First-principles data

Within LDA, a 2D form of 3R-MoS$_2$ (thickness of 2 layers) (remark: doubtful) is found to have an ionization energy of 5.5 eV. When MoS2 (2H monolayer, P63/mmc) is measured, the ionisation energy is 6.02 eV (monolayer, UPS).